DFT results

Compound, Symmetry, Case, Method, Remark, Calculated smallest direct gap [eV], measured
alpha-quartz-type CO2, -, -, GLLB-SC, -, 10.25, -
SnSi3, R3m, -, GW (G₀W₀@PBE), -, 0.816, -
Ba2SI2, Ibam, +3% strain applied along the [010] axis, r2SCAN meta-GGA, -, 2.920, -
SnGeSSe3, Pm, -, HSEsol, "doubtful: the step to a band edge, which was taken from another method's bands, may not hold here", 0.699, -
CaSrSn2O6, Pmm2, -, PBE0+D3(BJ), -, 4.193, -
NaAgClBr, R3m, -, r2SCAN meta-GGA, -, 2.968, -
K2BrI, P4/mmm, sheared by +6.75% between the [100] and [001] axes, GW (G₀W₀@PBE), -, 5.315, -
AlB3N4, P-4m2, "biaxial ε_∥ = -1.5%, (110) plane", PBE0@PBE, -, 5.397, -
zinc blende BeO, -, -, HSE06 hybrid DFT, -, 9.309, "BeO (wurtzite, P63mc): band gap = 10.6 eV"
KInP2S7, C2, -, DFT-LDA, -, 1.928, -
Sr2GaTaO6, I4/m, "uniaxial strain ∥ [001]: -3%, transverse dimensions constant", HSE06@PBE, -, 6.107, -
TaO2F, P4/mmm, -3.6% strain applied along the [001] axis, HSE06@PBE, -, 4.296, "unstrained TaO2F (perovskite-type with empty A site, Pm-3m): band gap = 4.1 eV (powder, diffuse reflectance)"
NaInTe2, I4/mcm, at 2 GPa, HSE06@PBE, -, 1.446, -
PbBr2, P-3m1, -, AM05, -, 2.438, "PbBr2 (Pnma): band gap = 4.1 eV (8 K, two-photon excitation spectroscopy)"
Ge2CO6, C2, -, PBE0@PBE, -, 6.121, -
WMoTe4, Cm, at 1 GPa, GW (G₀W₀@PBE), -, 1.202, -
W2Mo2SeTe7, P3m1, -, vdW-DF-cx, -, 0.700, -
ScAl3O6, R3, -, DFT-LDA, -, 5.185, -
BiPTa2O4Te4, Cm, -, PBE0@PBE, "doubtful: the step to a band edge, which was taken from another method's bands, may not hold here", 1.380, -
BiScO3, R3m, under 5 GPa pressure, GW (G₀W₀@PBEsol), -, 4.439, -
YScB2O6, R-3, "biaxial ε_∥ = +2%, (0001) plane", HSE03, -, 6.138, -
Rb2SnO2, P212121, -, PBE0@PBE, -, 3.780, -
InAlO3, Cm, -, GW (G₀W₀@PBE), -, 3.738, -
Al4P3As, Amm2, "(001) biaxial strain, ε_∥ = +2%, ε_⊥ = 0", HSE06@PBE, -, 2.152, -
Al5P3As2, R3m, -, HSEsol, -, 2.989, -
NaBr, Fm-3m, with the lattice vectors of AgBr, HSE03, -, 5.462, "unstrained NaBr (rock-salt, Fm-3m): band gap = 7.5 eV (approximate)"
HgZnSe2, P63mc, -, r²SCAN+SOC, -, 0.173, -
BaSc2ZrO6, I-42m, -, DFT (PBE), -, 3.033, -
Ca3SbN, Pm-3m, +2% uniaxial strain along [110], GW (G₀W₀@PBE), -, 0.795, -
In2GaAlO6, P-6m2, -, PBE+D4, -, 2.450, -
MoSeTe, P-3m1, "biaxial ε_∥ = +1.5%, (0001) plane", r²SCAN+rVV10, -, 1.186, -
cubic perovskite PbTiO3, -, initialized in Pm-3m symmetry, LDA+U, -, 1.959, -